Simulation summary

Crystal & Symmetry & Theory & Remark & Result & measured \\
\hline
Na$_2$HgIn$_3$ & P3m1 & r2SCAN & - & formation enthalpy -0.23 eV atom⁻¹ & - \\
FeF3 & Im-3 & PBE+U & - & magnetization M 0.00 Bohr magnetons per atom & - \\
WICl$_2$ & Cmcm & r2SCAN+U+rVV10 & - & average volume per atom 30.1 Å^3/atom & - \\
NaNiF$_4$ & Cmc2$_1$ & r2SCAN+U & - & D$_{calc}$ 3.67 g/cm^3; energy above the convex hull of competing phases 51 meV/atom & - \\
O & I4/mmm & r2SCAN+D4 & - & maximum local moment m$_{max}$ 0.55 Bohr magnetons; saturation magnetisation μ_0M_s 0.00 T; energy of the lowest non-ferromagnetic order relative to the ferromagnetic state -29 meV per magnetic atom & - \\
LiSrSF & P4/nmm & PBEsol, at 300 K with vibrations & - & PBEsol volume at 300 K including vibrational effects 17.42 Å^3/atom & - \\
LiNbCo$_2$H$_6$ & Fm$\bar{3}$m & r2SCAN & - & maximum local moment m$_{max}$ 0.59 Bohr magnetons; saturation magnetisation μ_0M_s 0.22 T; absolute spin polarisation at the Fermi level 54 %; energy of the lowest non-ferromagnetic order relative to the ferromagnetic state 16 meV per magnetic atom & - \\
AgCN & R3m & r2SCAN+rVV10 & - & magnetization M 0.00 Bohr magnetons per atom & - \\
α-LaB$_3$O$_6$ & - & HSE06 & - & calculated energy band gap 7.34 eV & - \\
U$_2$HfO$_6$ & P2$_1$/m & r2SCAN & - & formation enthalpy -3.64 eV atom⁻¹ & - \\
Mn$_{14}$Ni$_8$Si$_7$ & Fm$\bar{3}$m & r2SCAN+rVV10 & the magnetic order is undecided & maximum local moment m$_{max}$ 3.92 Bohr magnetons; saturation magnetisation μ_0M_s 1.60 T; absolute spin polarisation at the Fermi level 2 % & - \\
Hf$_7$Ge$_3$O$_{20}$ & C2 & r2SCAN & - & average volume per atom 10.8 Å^3/atom & - \\
Mn$_3$Cr$_2$O$_8$ & C2/m & r2SCAN & - & average volume per atom 10.4 Å^3/atom & - \\
Cs$_2$NiSbAs & Ama2 & r2SCAN with spin-orbit coupling & - & bandgap computed using r2SCAN with SOC 0.71 eV & - \\
AgAuS & Cmcm & a learned potential & - & ΔE (lowest other structure found in a search minus this crystal, both relaxed by MLIP only) -19 meV/atom & - \\
Rb3Cr4O12 & R3 & r2SCAN+rVV10 & - & average volume per atom 15.9 Å^3/atom & - \\
RbRaBr$_3$ & Pnma & HSE06 & - & calculated energy band gap 5.12 eV & - \\
CaMnN$_2$ & R$\bar{3}$m & PBE & - & average volume per atom 10.9 Å^3/atom & - \\
YSbO4 & P2/c & PBEsol & - & D$_{calc}$ 6.10 g/cm^3 & - \\
Ca$_2$Ge$_2$ICl$_5$ & P$\bar{3}$m1 & HSE06 & - & calculated energy band gap 0.55 eV & - \\
Ca$_3$Bi & P6$_3$/mmc & PBE & - & magnetization M 0.00 Bohr magnetons per atom & - \\
ThTl$_2$PbPo$_4$ & P2/m & HSE06 & - & calculated energy band gap 1.12 eV & - \\
Hg$_3$Te$_2$I$_2$ & C2 & rev-vdW-DF2 & - & average volume per atom 36.8 Å^3/atom & Hg3Te2I2 (C2/c): volume = 34.77 Å³/atom (diffraction) \\
Hf$_2$FeCoSb$_2$ & P$\bar{4}$m2 & PBE & - & magnetization M 0.17 Bohr magnetons per atom & - \\